DFT results

Crystal & Space group & System & Theory & Remark & Highest-frequency Γ mode without LO–TO splitting [cm^-1] & experiment \\
\hline
Te2Se & P63mc & - & HSE06+D3 & without LO-TO splitting & 211 & - \\
Nb3Mo4Cu & I4/mmm & - & r²SCAN & without LO-TO splitting & 252 & - \\
hexagonal GaTe & P63/mmc & - & LDA & without LO-TO splitting & 291 & GaTe (P63/mmc): highest zone-centre phonon 287 cm⁻¹ (by Raman spectroscopy, on a film) \\
Sn$_3$GeO$_8$ & P$\bar{4}$m2, No. 115 & pressurized to 2.5 GPa & HSE12s & without LO-TO splitting & 840 & - \\